Calculated properties

- cubic double perovskite barium magnesium tungstate: r²SCAN+rVV10 E_form -3.08 eV per atom
- Ta5Se2 (I4/mmm): rev-vdW-DF2 magnetic moment 0.00 Bohr magnetons per atom
- titanium nickel silicide (Ti₄Ni₄Si₇) (I4/mmm): r²SCAN E_form -0.72 eV per atom
- Zn2BeTe3 (Cc), (010) surface: HSE06, as a correction to r²SCAN+rVV10 HSE06 ionization potential 5.63 eV, HSE06 electron affinity 2.81 eV
- CdIn₄As₄Se (R3m), point defect Pdᵢ: r²SCAN+rVV10, against HSE06's band edges position of the defect's donor level below E_CBM 0.09 eV, deepest defect level measured from the nearest band edge 0.09 eV
- bismuth aluminum nitride (BiAl₃₁N₃₂) (P4̄3m): r²SCAN bulk modulus B 203 GPa
- Be₂TeSe (I4̄2d): r²SCAN+rVV10 D_calc 4.73 g/cm³, E_hull (compound itself excluded from the hull) 27 meV per atom, E_coh per atom 3.91 eV per atom
- MnSi2Se4 (R-3m): r²SCAN+rVV10 average volume per atom 20.3 Å³/atom
- rock-salt lanthanum monotelluride (Fm3̄m): r²SCAN+rVV10 D_calc 6.56 g/cm³, E_coh per atom 5.21 eV per atom, electronic density of states at the Fermi level N(E_F) 0.694 per eV per atom [lab value: density 6.68 g/cm³ (cubic, theoretical density)]
- Ca3GeH2 (Cmcm): r²SCAN D_calc 2.65 g/cm³, E_hull (compound itself excluded from the hull) 23 meV per atom, E_coh per atom 3.15 eV per atom
- ramsdellite titanium(IV) oxide, treated as non-magnetic: r²SCAN calculated direct gap E_g^dir 3.08 eV [lab value: TiO2 (anatase, I41/amd): smallest direct gap 3.98 eV (experiment quoted from earlier work)]
- Rb₃Y(BO₃)₂ (Pnnm): HSE calculated direct gap E_g^dir 4.75 eV
- scandium ruthenium antimonide (ScRu₂Sb) (Fm3̄m), (111) slab: r²SCAN+rVV10 E_vac − E_F 3.10 eV
- Al24WB7N32 (P1): r²SCAN bulk modulus B 208 GPa
- europium cobalt iodide (Eu₂Co₂I) (P6₃/mmc): r²SCAN E_form -0.58 eV per atom
- titanium cobalt boride (TiCoB₃) (Cmcm), (010) slab, treated as non-magnetic: r²SCAN E_vac − E_F 5.01 eV
- Fe₁₂SiB₅ (Immm): r²SCAN largest atom-resolved magnetic moment 2.63 μB, magnetic polarization J 1.82 T, Fermi-level spin polarization magnitude 44 %, energy of the lowest non-ferromagnetic order relative to the ferromagnetic state 85 meV per magnetic atom
- calcium beryllium nitride (Ca₂BeN₂) (P2₁/c): r²SCAN magnetic moment 0.00 Bohr magnetons per atom
- CoGaAl intermetallic (Pmmm): r²SCAN (remark: the magnetic order is undecided) largest atom-resolved magnetic moment 0.09 μB, magnetic polarization J 0.03 T, Fermi-level spin polarization magnitude 3 %, energy of the lowest non-ferromagnetic order relative to the ferromagnetic state 0.0 meV per magnetic atom
- strontium ruthenium oxide (Sr₄Ru₂O₉) (P321), neutral point defect V_O: r²SCAN change in net magnetic moment per vacancy 0.00 μB
- scandium indium sulfide (Sc₂InS) (P6₃/mmc): r²SCAN+rVV10 magnetic moment 0.00 Bohr magnetons per atom
- Fe2Ni5Ga (P4/mmm), (112) surface: r²SCAN ΔE_ads of undissociated H₂O at the r²SCAN level -0.57 eV
- NbCoRu intermetallic (Imma): r²SCAN bulk modulus B 234 GPa
- Y4Pd12P (Im-3m): r²SCAN D_calc 9.47 g/cm³, E_hull (compound itself excluded from the hull) -20 meV per atom, E_coh per atom 4.99 eV per atom, electronic density of states at the Fermi level N(E_F) 0.20 per eV per atom
- scandium platinum silicide (Sc₂PtSi₃) (P2₁/m): r²SCAN magnetic moment 0.00 Bohr magnetons per atom
- titanium ruthenium oxide (Ti₇RuO₁₆) (Immm): r²SCANh D_calc 4.63 g/cm³, E_hull (compound itself excluded from the hull) 27 meV per atom
- Pd3Ga (Pm-3m): r²SCAN D_calc 11.02 g/cm³, E_coh per atom 4.23 eV per atom, electronic density of states at the Fermi level N(E_F) 0.827 per eV per atom
- AgBe₈Sn₃Si₄As₁₆ (I4̄): r²SCAN E_form -0.20 eV per atom
- Zn5SeS4 (I-4m2): HSE average volume per atom 20.6 Å³/atom
- LaPd₅ intermetallic (P6/mmm), (112̄1) slab: r²SCAN E_vac − E_F 4.30 eV
- Mg₇Si₈O₂₂(O₂) (C2/m), (100) slab: r²SCAN (remark: perhaps lowered by a distortion) surface formation energy 1.25 J/m^2
- Rb₂B₂Se₇ (C2/c): the study of doping limits (r²SCAN, against HSE06's band edges) E_C − E_F at the n-type doping limit 0.66 eV